{"formula": "Mn2FeCo", "sg": "I-4m2", "case": "(1 0 0) surface, film thickness 6.9 Å", "xc": "SevenNet-0 (machine-learned potential)", "E_surf [J/m2]": 1.78}
{"formula": "ScAg4", "sg": "I4/m", "xc": "r2SCAN+SOC", "density of electronic states g(E) within roughly 0.2 eV on either side of the Fermi level [states/eV per atom]": 0.347}
{"formula": "ZrRuIrAl", "sg": "F-43m", "case": "(1 1 0) surface, film thickness 6.6 Å", "xc": "SG4", "E_surf [J/m2]": 2.51}
{"formula": "In3Al2P5", "sg": "Cm", "case": "neutral Al-on-In antisite (site 2 of 3), 30-atom cell", "xc": "GW (G0W0@HSE06)", "calculated widest gap in the density of states around EF [eV]": 2.377, "calculated E_gap (HOMO-LUMO) [eV]": 2.377, "measured": "In3Al2P5 (alloy, P63mc): band gap = 2.23 eV (nanostructure, 300 K, photoluminescence)"}
{"formula": "L21 ScCu2Al", "case": "(1 1 0) surface, film thickness 8.7 Å", "xc": "r²SCAN", "nearest-neighbor distance averaged over all atoms [Å]": 2.592, "separation of the film's two opposite outermost atomic planes [Å]": 6.966, "shortest nearest-neighbor distance [Å]": 2.542}
{"formula": "Hf2MoRu", "sg": "P4/mmm", "case": "neutral Hf-on-Ru antisite defect (Hf(Ru)), 32-atom supercell, elemental reference states", "xc": "MACE-MPA-0 (machine-learned potential)", "E_f [eV]": 2.09}
{"formula": "BeHgZnS3", "sg": "Imm2", "case": "(100) surface, 3.7 Å film", "xc": "PBEsol", "ionization potential [eV]": 5.39}
{"formula": "URuB4", "sg": "Cmmm", "case": "(0 1 0) surface, film thickness 14.0 Å", "xc": "PBEsol", "density of electronic states g(E) within roughly 0.2 eV on either side of the Fermi level [states/eV per atom]": 1.012}
{"formula": "strontium tungstate", "sg": "C2/c", "case": "Sc substitutional on Sr (Sc(Sr)), 1-in-4 replacement", "xc": "MS-B86bl", "remark": "doubtful: it includes the strain energy of another functional's geometry", "ΔE_sub [eV]": 2.32}
{"formula": "FePt5Zn4", "sg": "P4/mmm", "case": "(1 1 0) surface, film thickness 7.9 Å", "xc": "HSE12", "calculated E_gap [eV]": 0.00}
{"formula": "Na3N", "sg": "Pm-3m", "xc": "LDA", "density of electronic states g(E) within roughly 0.4 eV on either side of the Fermi level [states/eV per atom]": 0.619}
{"formula": "Ca2Pd3NiAs4", "sg": "P-4m2", "case": "neutral native Ni interstitial (Ni(i)), 30-site supercell", "xc": "r2SCAN+rVV10", "density of electronic states g(E) within roughly 0.4 eV on either side of the Fermi level [states/eV per atom]": 0.461}
{"formula": "Co5Ni", "sg": "P-62m", "case": "neutral Co vacancy (next to 10 Co and 2 Ni), 36-atom cell", "xc": "PBEsol", "density of electronic states g(E) within roughly 0.4 eV on either side of the Fermi level [states/eV per atom]": 0.967, "spin polarisation of the electronic states near the Fermi level [%]": -53.99, "total spin moment per cell [Bohr magnetons]": 51.16, "highest spin magnetic moment among all atomic sites [Bohr magnetons]": 1.720}
{"formula": "Hf2RhAu3", "sg": "P4mm", "case": "Zr substituting for Hf (next to 6 Au and 4 Rh), 1 in 8", "xc": "r2SCAN+rVV10", "density of electronic states g(E) within roughly 0.4 eV on either side of the Fermi level [states/eV per atom]": 0.412}
{"formula": "Y5InAl2", "sg": "Fmmm", "case": "neutral In monovacancy (V(In)), 32-site supercell", "xc": "HSEsol", "density of electronic states g(E) within roughly 0.4 eV on either side of the Fermi level [states/eV per atom]": 0.733}
{"formula": "MgZn2HgSTe3", "sg": "Amm2", "xc": "PET-MAD-S 1.6 (machine-learned potential)", "mean atomic volume [Å3/atom]": 28.9}
{"formula": "Mn2PtNi3", "sg": "P2/m", "xc": "PBEsol+DMFT", "largest long-lived d-shell local moment in the paramagnetic state [Bohr magnetons]": 3.644, "largest instantaneous d-shell moment m_inst [Bohr magnetons]": 3.787}
{"formula": "Au2Ag8In", "sg": "C2/m", "case": "(1 1 0) surface, film thickness 7.9 Å", "xc": "r2SCAN+rVV10+SOC", "remark": "doubtful", "density of electronic states g(E) within roughly 0.2 eV on either side of the Fermi level [states/eV per atom]": 0.334}
{"formula": "Zr2AuB2", "sg": "Cmmm", "case": "(1 1 0) surface, film thickness 6.1 Å", "xc": "optB88-vdW", "density of electronic states g(E) within roughly 0.2 eV on either side of the Fermi level [states/eV per atom]": 0.648}
{"formula": "CrB-type scandium monosilicide", "case": "Be substitutional on Si (Be(Si)), x_Be = 5%", "xc": "r²SCAN", "density of electronic states g(E) within roughly 0.4 eV on either side of the Fermi level [states/eV per atom]": 0.502}
{"formula": "Mg2InVO6", "sg": "R3", "case": "neutral vanadium monovacancy (v(V)), 40-site supercell", "xc": "r²SCAN", "total spin moment per cell [Bohr magnetons]": 5.001, "highest spin magnetic moment among all atomic sites [Bohr magnetons]": 0.687}
{"formula": "HgSnBi2", "sg": "R-3m", "case": "(11-20) surface, film thickness 4.4 Å", "xc": "r2SCAN+rVV10", "remark": "doubtful", "work function φ [eV]": 4.54}
{"formula": "Cd5STe4", "sg": "R3m", "case": "(11-20) surface, 6.8 Å film", "xc": "r²SCAN", "calculated smallest direct gap [eV]": 1.878}
{"formula": "Ta3ReSe8", "sg": "Imm2", "xc": "r2SCAN+rVV10", "density of electronic states g(E) within roughly 0.4 eV on either side of the Fermi level [states/eV per atom]": 0.364}